r2SCAN meta-GGA predicts that Cd3ZnSe2Te2 (space group P3m1) (remark: without LO-TO splitting) has a highest-frequency Γ mode without LO–TO splitting of 216 cm^-1.
DFT (PBEsol) predicts that a sheet of ZrSSe (remark: without LO-TO splitting) has a highest-frequency Γ mode without LO–TO splitting of 320 cm^-1.
PET-OMat-S (machine-learned potential) gives Zn2PbBi (space group Pm) (remark: doubtful; without LO-TO splitting) a highest-frequency Γ mode without LO–TO splitting of 155 cm^-1.
PET-OMAD-S (machine-learned potential) gives Cu3Cl2Br (space group I4/mmm) (remark: without LO-TO splitting) a highest-frequency Γ mode without LO–TO splitting of 205 cm^-1.
DFT-LDA gives 3R-MoS2 ((0001)-plane biaxial strain: -0.75%) (remark: without LO-TO splitting) a highest-frequency Γ mode without LO–TO splitting of 473 cm^-1. Experiment gives unstrained MoS2 (P63/mmc) a highest zone-centre phonon of 470 cm⁻¹ (300 K, infrared reflectivity).
PET-MAD-S 1.6 (machine-learned potential) gives Ta3WC4 (space group R-3m) (remark: without LO-TO splitting) a highest-frequency Γ mode without LO–TO splitting of 647 cm^-1.
DFT (PBE) predicts that Ga3Al2As4P (space group R3m) (remark: without LO-TO splitting) has a highest-frequency Γ mode without LO–TO splitting of 422 cm^-1.
DFT (PBEsol) gives CdZn2OTe2 (space group Cm) (remark: without LO-TO splitting) a highest-frequency Γ mode without LO–TO splitting of 465 cm^-1.